Calculated properties

PBE predicts that B1 aluminum nitride has a calculated band gap of 4.37 eV. When AlN (P63mc) is measured, the band gap is 6.02 eV (298 K, direct).
PBE gives PbSi2Ge3 (P3m1, no. 156) (+2.25% (0001) biaxial strain, out-of-plane dimension fixed) a calculated band gap of 0.00 eV.
r2SCANh predicts that the tantalum niobium oxide TaNbO5 (Pmc21, no. 26) has a calculated band gap of 3.91 eV.
LDA predicts that MoSTe (P63mc, no. 186) has a calculated band gap of 0.35 eV.
HSE06@PBE gives GeSi5N8 (I-4, no. 82) (+3% (001) biaxial strain, out-of-plane dimension fixed) a calculated band gap of 4.70 eV.
HSE06 gives Si5Ge3 (P-43m, no. 215) (at 0.5 GPa) a calculated band gap of 1.03 eV.
PBEsol predicts that the cobalt hafnium zirconium silicide Co4HfZrSi4 (C2/m, no. 12) (+1% isotropic strain within the (010) plane) has a calculated band gap of 0.00 eV.
r2SCAN gives high-temperature clinoenstatite (magnesium metasilicate) (C2/c, no. 15) (at 2.5 GPa) a calculated band gap of 5.58 eV. Experimentally, MgSiO3 (enstatite, Pbca) at ambient pressure has a band gap of 8.8 eV (300 K, normal-incidence specular reflectance).
PBE predicts that an ultrathin sheet of ZrSeS has a calculated band gap of 0.80 eV.
HSEsol gives an ultrathin sheet of titanium tin fluoride TiSnF8 a calculated band gap of 6.06 eV.
PBE0@PBE gives indium germanate (Fd-3m, no. 227) (+2% isotropic strain within the (001) plane) a calculated band gap of 3.39 eV. As measured, unstrained In2Ge2O7 (C2/m) has a band gap of 4.43 eV.
PBE predicts that zirconium titanate (P-4m2, no. 115) has a calculated band gap of 2.40 eV. Experimentally, ZrTiO4 (alloy, Pbcn) has a band gap of 3.65 eV (diffuse reflectance at room temperature).